[r2SCAN] Ba2CuInS4 in P21/c: formation energy = -1.51 eV per atom
[r2SCAN+U] HfVO₃ in #194: calculated band gap = 0.00 eV
[r2SCAN] LaSc₂N₃ in #147: density = 5.31 g/cm³, energy above competing phases = 108 meV/atom, cohesive energy = 6.25 eV/atom, states at Fermi level = 0.03 per eV per atom
[PBEsol] MoMn2C in Cmcm, (010) surface, no spin: work function = 5.04 eV
[r2SCAN] CrRuP in Pnma, (210) surface: work function = 4.54 eV
[a photovoltaic cell's simulation (drift-diffusion, with HSE06's gap and AMSET on r2SCAN's bands)] KCuS in #63, light: 450, lifetime: 1, gap: HSE06, bands: semilocal: cell efficiency under the laser at 450 nm = 66.8 %, open-circuit voltage under the laser at 450 nm = 2.13 V, short-circuit current per watt under the laser at 450 nm = 354 mA/W, fill factor under the laser at 450 nm = 89 %
[r2SCAN+rVV10] NiScAlS₄ in #62: volume = 18.9 Å³ per atom
[r2SCAN+rVV10] Y₂TaTe₅ in #2: density = 6.38 g/cm³, energy above competing phases = 63 meV/atom, cohesive energy = 4.84 eV/atom, states at Fermi level = 0.29 per eV per atom
[r2SCAN+rVV10] CrTa₈Nb₇S₈ in #99: density = 9.80 g/cm³, cohesive energy = 6.68 eV/atom, states at Fermi level = 0.479 per eV per atom
[r2SCAN] AlSi3N5 in P21: calculated least direct gap = 5.16 eV
[r2SCAN] La₃LuO₆ in #146: magnetic moment = 0.00 μB per atom
[r2SCAN] In₅BiSe in #2: density = 7.29 g/cm³, energy above competing phases = 50 meV/atom, cohesive energy = 2.57 eV/atom, states at Fermi level = 0.37 per eV per atom
[derived from r2SCAN and from the RPA on formation and cohesion (on r2SCAN's orbitals)] Zr₂(CN₂)N₂ in #14: disagreement between the RPA's formation energy and the functional's = 0.17 eV per atom
[r2SCAN] Sr₃Tm₂Si₅ in #11: volume = 24.8 Å³ per atom
[r2SCAN] Ba8CuAuO8 in Cm, no spin: volume = 21.9 Å³ per atom
[the RPA on the bulk modulus (on r2SCAN's orbitals)] La2SnSb in Cmcm: bulk modulus by the RPA = 62 GPa
[r2SCAN+rVV10] Ge₃Sb₁₆Se₃₀ in #156, orbitals: Ge Sb Se: share of Ge s at the top of a free layer's filled states = 0.00 %, share of Ge p at the top of a free layer's filled states = 0.00 %, share of Sb s at the top of a free layer's filled states = 18 %, share of Sb p at the top of a free layer's filled states = 3 %, share of Se s at the top of a free layer's filled states = 0.00 %, share of Se p at the top of a free layer's filled states = 76 %
[a test of r2SCAN's magnetic order (no splitting calculated)] MnTiO4 in I41md (remark: not an altermagnet): mean altermagnetic splitting in HSE06 = 0.000 eV
[r2SCANh] LiBa₃Sc₂InSb₂O₅ in #119: magnetic moment = 0.00 μB per atom
[r2SCAN+U] SrMn₃O₄ in #215, (211) surface plane (remark: may be polar): surface energy = 0.96 J/m²
[HSE06] Al₃V₃Si₂B₂O₁₆ in #1: magnetic moment = 0.08 μB per atom
[r2SCAN] Pd₆S in #163, (11-22) surface plane: work function = 4.91 eV
[r2SCAN+U] Ba₃Mn₂O₈ in #166: volume = 15.6 Å³ per atom; vs observed: volume = 15.53 Å³/atom (295 K, diffraction)
[r2SCAN+rVV10] YNiTiS₅ in #2: formation energy = -1.29 eV per atom
[r2SCAN+rVV10] RuPoBr6 in R3: density = 5.40 g/cm³, energy above competing phases = 35 meV/atom, cohesive energy = 2.68 eV/atom
[r2SCAN] WMoSi₄ in #123: formation energy = -0.39 eV per atom
[r2SCAN] Mn2NbAl in Fm-3m: density = 6.34 g/cm³, energy above competing phases = -6 meV/atom, cohesive energy = 4.35 eV/atom, states at Fermi level = 0.73 per eV per atom
[r2SCAN] FeScGaAlN₄ in #156: formation energy = -1.06 eV per atom
[r2SCAN] Ca₂Ag₂SiO₅ in #2: calculated least direct gap = 1.65 eV
[r2SCAN] La₂NbO₅ in #12: largest atomic moment = 0.30 μB, magnetisation = 0.00 T, lead of parallel spins over the best other order = -7 meV per magnetic atom
[r2SCAN+U] Ba2NiTe3O12 in R-3m, (21-31) surface (remark: perhaps lowered by a distortion): surface energy = 0.90 J/m²
[r2SCAN] SmGdCrNiSi₄ in #59, (011) surface plane: surface energy = 1.50 J/m²